{"compound": "PbTi2GeO6", "space_group": "P4mm", "method": "WC", "remark": "doubtful", "effective mass of electrons [m0]": 1.07}
{"compound": "ordered Sc0.8Al0.2N", "space_group": "C2/m", "method": "PET-OMAD-S (machine-learned potential)", "V/N [Å^3/atom]": 10.6}
{"compound": "tetragonal perovskite PbTiO3", "system": "-1.5% strain applied along the [110] axis", "method": "GW (G₀W₀@PBE)", "calculated Eg [eV]": 3.79}
{"compound": "AgCuCl2", "space_group": "P3m1", "system": "+1.2% (0001) biaxial strain", "method": "GFN1-xTB (tight binding)", "effective mass of electrons [m0]": 0.69}
{"compound": "ordered AlAs0.5Sb0.5", "space_group": "P4/mmm", "system": "in the unit cell of Al2PSb", "method": "r²SCAN", "average nearest-neighbor distance ⟨dNN⟩ [Å]": 2.707, "average of the 6 shortest interatomic distances from the As site [Å]": 2.717}
{"compound": "ordered Cd0.25Zn0.75O", "space_group": "Cm", "method": "DFT-LDA", "remark": "doubtful: it includes the strain energy of another functional's geometry", "E_form [eV atom⁻¹]": -1.50}
{"compound": "ScIn2GaO6", "space_group": "R3", "method": "DFT-LDA", "directionally averaged hole effective mass (harmonic mean) [m0]": 1.931}
{"compound": "RuIr2NiSi8", "space_group": "Cm", "method": "GGA-PBE", "ρ [g/cc]": 7.115, "average nearest-neighbor distance ⟨dNN⟩ [Å]": 2.400, "lattice parameter a [Å]": 13.38, "lattice parameter b [Å]": 3.967, "c [Å]": 6.859, "angle between the a and c axes of the conventional cell [deg]": 99.61}
{"compound": "BaSrHf2O6", "space_group": "P4/mmm", "system": "-1.2% strain applied along the [110] axis", "method": "PET-OMat-S (machine-learned potential)", "strain energy [meV/atom]": 0.113, "uniaxial normal stress (compression negative) [GPa]": -1.943}
{"compound": "ordered Ta0.25Nb0.75N", "space_group": "Pmmm", "method": "GGA-PBE", "V/N [Å^3/atom]": 10.8}
{"compound": "Nb4InC3", "space_group": "P6_3/mmc", "system": "+1.6% strain applied along the [0001] axis", "method": "vdW-DF2", "N(E) within ~0.4 eV of EF [states/eV per atom]": 0.274}
{"compound": "ordered Sc0.8In0.2N", "space_group": "C2/m", "method": "r2SCAN+rVV10", "effective mass of electrons [m0]": 0.42}
{"compound": "InAlNSb", "space_group": "R3m", "system": "+3% shear deformation between [0001] and [1-100]", "method": "WC", "calculated Eg [eV]": 0.00}
{"compound": "LaAgO2", "space_group": "R-3m", "system": "at 10 GPa", "method": "AM05", "V/N [Å^3/atom]": 17.8}
{"compound": "Al3Sb2Bi", "space_group": "I-4m2", "method": "PET-OMat-S (machine-learned potential)", "lowest Γ-point phonon frequency excluding acoustic modes (imaginary reported as negative) [1/cm]": 50.91}
{"compound": "sillimanite (Al2SiO5)", "space_group": "Pnma", "method": "rigid-ion Morse (force field)", "V/N [Å^3/atom]": 10.0, "lab value": "volume 10.37 Å³/atom (diffraction)"}
{"compound": "PdCoSi4", "space_group": "R-3m", "system": "at 16 GPa", "method": "LAK", "remark": "doubtful: it relaxed to a cell whose proportions differ from the given one's by over 8%", "N(E) within ~0.4 eV of EF [states/eV per atom]": 0.207}
{"compound": "PbSnO2", "space_group": "P4mm", "method": "rev-vdW-DF2", "C33 [GPa]": 28.96, "C44 [GPa]": 23.11, "Poisson's ratio (Voigt–Reuss–Hill average)": 0.269}
{"compound": "Y2TaNbO8", "space_group": "P2", "system": "at 4 GPa", "method": "r²SCAN", "V/N [Å^3/atom]": 12.0}
{"compound": "Mg2TiSiO6", "space_group": "R3", "method": "rigid-ion Morse (force field)", "C44 [GPa]": 56.36, "Poisson's ratio (Voigt–Reuss–Hill average)": 0.306, "polycrystalline longitudinal elastic wave velocity vl [km/s]": 8.741, "polycrystalline transverse sound velocity [km/s]": 4.624, "Debye temperature derived from elastic moduli [K]": 716.6}
{"compound": "WCo3PtNi3", "space_group": "P-4m2", "system": "-2% strain applied along the [110] axis", "method": "r²SCAN", "V/N [Å^3/atom]": 11.7}
{"compound": "Cs2TeSe2", "space_group": "Cmc2_1", "system": "+1.6% strain applied along the [010] axis", "method": "GLLB-SC", "effective mass of electrons [m0]": 0.52}
{"compound": "cubic SrTiO3", "space_group": "Pm-3m", "method": "PET-MAD-S 1.6 (machine-learned potential)", "V/N [Å^3/atom]": 11.9, "lab value": "volume 11.91 Å³/atom (diffraction)"}
{"compound": "Ba2CuSe3", "space_group": "P-6", "method": "SevenNet-0 (machine-learned potential)", "E_form [eV atom⁻¹]": -1.18}
{"compound": "Y2Ge2O5", "space_group": "P-3m1", "method": "DFT-LDA", "remark": "doubtful: it includes the strain energy of another functional's geometry", "E_form [eV atom⁻¹]": -2.40}
{"compound": "ordered Ba0.75Ca0.25H2", "space_group": "Pm-3m", "method": "GGA-PBE", "calculated smallest valence-to-conduction band gap at the same k-point [eV]": 0.579}
{"compound": "ordered HgS0.6Te0.4", "space_group": "I-4m2", "method": "PET-OMat-S (machine-learned potential)", "remark": "without LO-TO splitting", "highest optical phonon frequency at Γ [1/cm]": 225}
{"compound": "CeNO4", "space_group": "Cmcm", "system": "+3% strain applied along the [100] axis", "method": "MACE-MPA-0 (machine-learned potential)", "strain energy [meV/atom]": 1.362, "uniaxial normal stress (compression negative) [GPa]": 0.785}
{"compound": "Sc2O2S", "space_group": "P6_3/mmc", "system": "under uniaxial strain of +1.5% in the [1-100] direction, other dimensions fixed", "method": "GGA-PBEsol", "effective mass of electrons [m0]": 0.79}
{"compound": "simple cubic Bi", "method": "GGA-PBEsol", "ρ [g/cc]": 10.38, "average nearest-neighbor distance ⟨dNN⟩ [Å]": 3.222, "lattice parameter a [Å]": 3.222, "average of the 6 shortest interatomic distances from the Bi site [Å]": 3.222, "lab value": "Bi (rhombohedral, R-3m): density 9.8 g/cm³ (298 K)"}
{"compound": "Hg2Mg3S4Se", "space_group": "R3m", "system": "-1% (0001) biaxial strain", "method": "SevenNet-0 (machine-learned potential)", "strain energy [meV/atom]": 1.215, "⟨σ∥⟩ (tension positive) [GPa]": -0.779}
{"compound": "δ′-NbN", "space_group": "P6_3/mmc", "method": "DFT-LDA", "N(E) within ~0.2 eV of EF [states/eV per atom]": 0.304, "arithmetic mean of the Voigt and Reuss shear moduli [GPa]": 201.3, "modulus of elasticity (Hill average) [GPa]": 506.1, "energy per atom referenced to the I41md structure [meV/atom]": 116.9, "lab value": "NbN (hexagonal epsilon, P63/mmc): shear modulus 201 GPa (ceramic, 300 K, ultrasonic measurements); NbN (ε, hexagonal, P63/mmc): Young's modulus 480 GPa"}